DFT results

Task: estimate the DFT-PBEsol result for Co3Cu3Sn2 in Pmm2 (-2.25% uniaxial deformation along [010], cell otherwise fixed).
Answer: density of states within about 0.2 eV of the Fermi level 0.889 states/eV per atom, spin polarisation near the Fermi level -39.86 %, largest spin moment on one atom 0.864 μB, energy relative to the unstrained cell 5.562 meV/atom and uniaxial stress, positive in tension -6.148 GPa

Q: What does DFT-PBEsol give for CaCr2O5Sr in Pmmm (remark: not the ground state)?
A: The density of states within about 0.2 eV of the Fermi level is 0.650 states/eV per atom and the spin polarisation near the Fermi level is 87.97 %.

Q: What does PW91 give for WCo2 in P-3m1?
A: The density of states within about 0.2 eV of the Fermi level is 1.341 states/eV per atom, the mean Fermi velocity is 2.799 10⁵ m/s, the spin polarisation near the Fermi level is -40.52 % and the largest spin moment on one atom is 1.250 μB.

Q: What does DFT-PBE give for beta-AlCo (pressure: 6 GPa)?
A: The density of states within about 0.2 eV of the Fermi level is 0.372 states/eV per atom.

Task: estimate the DFT-PBE result for CsCl-type AuLi.
Answer: density of states within about 0.2 eV of the Fermi level 0.240 states/eV per atom

Task: estimate the PBE+SOC result for MoSb in P-6m2.
Answer: density of states within about 0.2 eV of the Fermi level 0.511 states/eV per atom and mean Fermi velocity 4.931 10⁵ m/s

Task: estimate the revPBE result for GeTa in F-43m.
Answer: density of states within about 0.2 eV of the Fermi level 0.862 states/eV per atom and mean Fermi velocity 3.611 10⁵ m/s

Task: estimate the DFT-PBEsol result for MoSi4W in C2/m.
Answer: density of states within about 0.2 eV of the Fermi level 0.082 states/eV per atom

Task: estimate the DFT-PBE result for B1 InN.
Answer: density of states within about 0.2 eV of the Fermi level 0.016 states/eV per atom, shear modulus (Hill average) 93.13 GPa, Young's modulus (Hill average) 233.9 GPa, elastic constant C11 249.9 GPa, elastic constant C12 114.7 GPa and elastic constant C44 115.4 GPa

Q: What does LDA (VWN) give for AuCuSb2 in Cmmm?
A: The density of states within about 0.2 eV of the Fermi level is 0.396 states/eV per atom.

Task: estimate the DFT-PBE result for In2O3 in P-3m1 (using the Y2O3 cell parameters).
Answer: density of states within about 0.2 eV of the Fermi level 0.019 states/eV per atom

Task: estimate the WC result for dhcp Al.
Answer: density of states within about 0.2 eV of the Fermi level 0.414 states/eV per atom and mean Fermi velocity 12.61 10⁵ m/s

Q: What does rSCAN give for WMoN2 in P63/mmc (+0.8% biaxial strain in the (0001) plane)?
A: The density of states within about 0.2 eV of the Fermi level is 0.342 states/eV per atom.

Task: estimate the rVV10 result for Ir5Ni2Pt in Pm (pressure: 6 GPa).
Answer: density of states within about 0.2 eV of the Fermi level 1.326 states/eV per atom

Task: estimate the GFN1-xTB (tight binding) result for CGe2Si in P3m1.
Answer: density of states within about 0.2 eV of the Fermi level 0.132 states/eV per atom

Task: estimate the revTPSS result for T′-CuLa2O4 (remark: doubtful).
Answer: density of states within about 0.2 eV of the Fermi level 0.110 states/eV per atom

Q: What does RPBE give for CoCu in P-6m2 (under uniaxial strain of +1% in the [11-20] direction)?
A: The density of states within about 0.2 eV of the Fermi level is 0.932 states/eV per atom, the mean Fermi velocity is 3.366 10⁵ m/s, the spin polarisation near the Fermi level is -64.95 %, the largest spin moment on one atom is 1.671 μB, the energy relative to the unstrained cell is 0.615 meV/atom and the uniaxial stress, positive in tension is 1.583 GPa.

Q: What does DFT-PBE give for AsNb4P3 in C2 (remark: doubtful)?
A: The density of states within about 0.2 eV of the Fermi level is 0.133 states/eV per atom.

Q: What does DFT-PBE give for AlGa in R-3m (+1.5% shear deformation between [1-100] and [0001])?
A: The density of states within about 0.2 eV of the Fermi level is 0.409 states/eV per atom, the mean Fermi velocity is 14.17 10⁵ m/s, the energy relative to the unstrained cell is 0.182 meV/atom and the shear stress is 0.170 GPa.

Q: What does DFT (LDA) give for bcc Fe in Im-3m (+1.2% uniaxial strain along [001])?
A: The density of states within about 0.2 eV of the Fermi level is 0.978 states/eV per atom, the mean Fermi velocity is 4.078 10⁵ m/s, the spin polarisation near the Fermi level is 44.08 % and the largest spin moment on one atom is 2.122 μB.
In experiments on unstrained Fe (α, Im-3m), the ordered moment is 2.175 μB (for Fe, 300 K, spin moment).

Task: estimate the rev-vdW-DF2 result for MoVS4 in P-6m2.
Answer: density of states within about 0.2 eV of the Fermi level 0.335 states/eV per atom, spin polarisation near the Fermi level -34.05 % and largest spin moment on one atom 0.671 μB

Q: What does DFT-PBE give for AgAl in R-3m (under uniaxial strain of +2.4% in the [0001] direction)?
A: The density of states within about 0.2 eV of the Fermi level is 0.334 states/eV per atom, the mean Fermi velocity is 10.10 10⁵ m/s, the energy relative to the unstrained cell is 4.255 meV/atom and the uniaxial stress, positive in tension is 3.180 GPa.

Task: estimate the DFT (LDA) result for PdIn2 in C2/m (on the lattice of AgIn2).
Answer: density of states within about 0.2 eV of the Fermi level 0.407 states/eV per atom and mean Fermi velocity 8.678 10⁵ m/s

Task: estimate the DFT-PBE result for CoRh in R-3m (+2.4% biaxial strain parallel to (11-20)).
Answer: density of states within about 0.2 eV of the Fermi level 1.462 states/eV per atom, mean Fermi velocity 3.403 10⁵ m/s, spin polarisation near the Fermi level -39.91 %, largest spin moment on one atom 1.969 μB, energy relative to the unstrained cell 18.01 meV/atom and mean in-plane stress, positive in tension 9.151 GPa

Task: estimate the DFT-PBE result for RuNiAl4 in I4/mmm (-0.5% biaxial strain in the (001) plane).
Answer: density of states within about 0.2 eV of the Fermi level 0.449 states/eV per atom

Q: What does DFT-PBE give for Nb2PdSi4Zr in Pm?
A: The density of states within about 0.2 eV of the Fermi level is 0.446 states/eV per atom.

Task: estimate the vdW-DF-cx result for C4NbZr3 in R-3m (under uniaxial strain of +1.2% in the [1-100] direction).
Answer: density of states within about 0.2 eV of the Fermi level 0.274 states/eV per atom

Q: What does DFT-PBE give for CdN2TlY in Pmm2?
A: The density of states within about 0.2 eV of the Fermi level is 0.043 states/eV per atom.

Q: What does DFT-PBE give for rock-salt CrN (remark: not the ground state)?
A: The density of states within about 0.2 eV of the Fermi level is 1.159 states/eV per atom, the mean Fermi velocity is 2.148 10⁵ m/s, the spin polarisation near the Fermi level is 71.49 % and the largest spin moment on one atom is 2.415 μB.
Experiment gives it an ordered moment of 2.4 μB (for Cr, in the orthorhombic phase below the Néel point, by neutron diffraction).

Q: What does DFT-PBE give for MnZn3 in P63/mmc?
A: The density of states within about 0.2 eV of the Fermi level is 0.431 states/eV per atom, the spin polarisation near the Fermi level is -23.18 % and the largest spin moment on one atom is 3.246 μB.
When MnZn3 (α) is measured, the ordered moment is 2.5 μB (for Mn, neutron diffraction).

Task: estimate the DFT-PBE result for Sc2Ru3Cu3C2 in Pmmm.
Answer: density of states within about 0.2 eV of the Fermi level 0.413 states/eV per atom and energy relative to the P-4m2 order 2.162 meV/atom

Q: What does LAK give for BiRuO3 in R3c (+2.25% shear strain between [0001] and [1-100])?
A: The density of states within about 0.2 eV of the Fermi level is 0.610 states/eV per atom.